{"compound": "La2Sb", "space_group": "I4/mmm", "system": "biaxial ε∥ = +2.4%, (001) plane", "experiment": "unstrained La2Sb (I4/mmm): volume 32.32 Å³/atom (diffraction)", "method": "PET-OMat-S (machine-learned potential)", "volume per atom [Å^3/atom]": 33.9}
{"compound": "GeSb2Te4 (GST124)", "space_group": "R-3m", "system": "biaxial ε∥ = +4.5%, (0001) plane", "method": "r²SCAN", "volume per atom [Å^3/atom]": 30.6}
{"compound": "ZrNi5As", "space_group": "P4/mmm", "method": "GGA-PBEsol", "formation enthalpy [eV atom⁻¹]": -0.36}
{"compound": "NaAlSe2", "space_group": "I-42d", "system": "[110] axis strained uniaxially by +0.8%", "method": "SCAN+rVV10", "me* [m₀]": 0.24}
{"compound": "CaCoGe", "space_group": "P4/nmm", "system": "under an applied pressure of 6 GPa", "method": "r2SCAN+rVV10", "N(E) within ~0.2 eV of EF [states/eV per atom]": 0.548}
{"compound": "RuSe4", "space_group": "C2/m", "method": "rev-vdW-DF2", "volume per atom [Å^3/atom]": 21.2}
{"compound": "Ti3Pd5", "space_group": "P4/mmm", "method": "r²SCAN", "volume per atom [Å^3/atom]": 15.4}
{"compound": "MgS (magnesium sulfide)", "space_group": "P63mc", "system": "initial space group P63mc", "experiment": "MgS (Fm-3m): volume 17.61 Å³/atom (diffraction)", "method": "HSE", "volume per atom [Å^3/atom]": 22.6}
{"compound": "C2N2O6S2", "space_group": "C2/c", "system": "under an applied pressure of 3 GPa", "method": "DFT-LDA", "me* [m₀]": 2.92}
{"compound": "C6H6N2O2", "space_group": "Pna21", "method": "r2SCAN+D3(BJ)", "me* [m₀]": 2.86}
{"compound": "Mo2RuCo", "space_group": "P4/mmm", "method": "GGA-PBEsol", "lowest q = 0 optical phonon frequency ν_opt (minus sign if imaginary) [1/cm]": 122.3}
{"compound": "Ti2PtNi", "space_group": "P21/m", "method": "GGA-PBEsol", "formation enthalpy [eV atom⁻¹]": -0.69}